Simulation summary

crystal	symmetry	system	functional	remark	result	experiment
fcc molybdenum	-	-	MS2	-	density of states within about 0.2 eV of the Fermi level 1.196 states/eV per atom; mean Fermi velocity 5.437 10⁵ m/s	-
PbZn5S2Se4	Cm	-	GGA-PBEsol	-	mean distance from the Zn site to its 4 nearest neighbours 2.425 Å	-
tetragonal KCdSb	P4/nmm	-1.5% [110] uniaxial strain	AM05	-	volume 32 Å³/atom	-
hexagonal Sr5Bi3	P6_3/mcm	+1.5% [1-100] uniaxial strain	GGA-PBEsol	-	volume 38 Å³/atom	-
tetragonal Fe2CoNi	P4/mmm	shear strain of +3% between the [001] and [100] directions	GGA-PBEsol	-	mean distance to the nearest neighbour 2.401 Å; shortest distance from Ni to its first shell of neighbours 2.389 Å; longest distance from Ni to its first shell of neighbours 2.885 Å	-
cubic Mo4GaSe8	-	ε_biax = +2.4% in the (110) plane	GGA-PBEsol	-	volume 20 Å³/atom	unstrained Mo4GaSe8 (F-43m): volume = 20.20 Å³/atom (100 K, diffraction)
tetragonal HfGeSi2O8	I-4m2	-	GGA-PBEsol	-	calculated band gap 1.6 eV	-
NaCl-type lanthanum nitride	-	-	GGA-PBEsol	-	longitudinal speed of sound in a polycrystal 5.638 km/s; transverse speed of sound in a polycrystal 3.148 km/s; elastic Debye temperature 397.2 K	Debye temperature = 300 K (calorimetric)
cotunnite-type strontium chloride	Pnma	-	CHGNet 0.3.0 (machine-learned potential)	-	volume 27 Å³/atom	SrCl2 (Fm-3m): volume = 28.30 Å³/atom (diffraction)
tetragonal PdAuPb4	I422	ε_biax = -2.4% in the (001) plane	EAM (force field)	doubtful: it relaxed to a cell whose proportions differ from the given one's by over 8%	energy relative to the unstrained cell 5.388 meV/atom; mean in-plane stress, positive in tension -1.381 GPa	-
NbWS4	-	two-dimensional crystal	GFN1-xTB (tight binding)	without LO-TO splitting	highest zone-center phonon 412 cm-1	-
trigonal PbSi2CGe2	P3m1	+1.6% biaxial strain parallel to (0001), zero out-of-plane strain	r²SCAN+rVV10	-	density of states within about 0.2 eV of the Fermi level 0.218 states/eV per atom; energy relative to the unstrained cell 5.147 meV/atom; mean in-plane stress, positive in tension 2.887 GPa	-
tetragonal CZTS	I-42m	+1.6% strain along the [001] axis, no transverse cell relaxation	r²SCAN	-	mean distance to the nearest neighbour 2.334 Å; shortest distance from S to its first shell of neighbours 2.310 Å; longest distance from S to its first shell of neighbours 2.447 Å	-
hexagonal La2MoN2O2	P-6m2	-	GGA-PBEsol	-	magnetic moment 0.1 μB/atom	-
PbTiO2Se	P4/mmm	on the lattice of PbTiO2S	MACE-MPA-0 (machine-learned potential)	-	bulk modulus 135 GPa	-
Tb11Cr4In9	Cmmm	-	GGA-PBE	-	volume 25 Å³/atom	-
tetragonal BaSrHfSnO6	P4/n	-	GGA-PBEsol	doubtful: it includes the strain energy of another functional's geometry	energy relative to the I-4 order -0.913 meV/atom	-
cubic MoRu2Al	Fm-3m	-	GGA-PBEsol	-	lowest optical phonon at the zone centre (negative if imaginary) 150.0 cm⁻¹	-
cuprite (cuprous oxide)	-	-	GGA-PBE	-	electron effective mass 0.93 m_e	electron mass = 0.99 m_e (cuprite)
MgTe	Fm-3m	+1.5% biaxial strain in the (001) plane, other dimensions held	r²SCAN	-	energy relative to the unstrained cell 3.908 meV/atom; mean in-plane stress, positive in tension 1.679 GPa	-
hexagonal LaTiAl4	P6/mmm	+3% [11-20] uniaxial strain	GGA-PBEsol	-	volume 20 Å³/atom	-
trigonal GaB5P3As3	P3m1	+1% [0001] uniaxial strain	AM05	-	density of states within about 0.4 eV of the Fermi level 0.163 states/eV per atom	-
orthorhombic HfTi2VO8	Cmmm	ε_biax = +0.8% in the (010) plane	LDA	-	calculated band gap 0.0 eV	-
orthorhombic SnMo3Se8	Imm2	-	PBE+D3(BJ)	-	volume 21 Å³/atom	-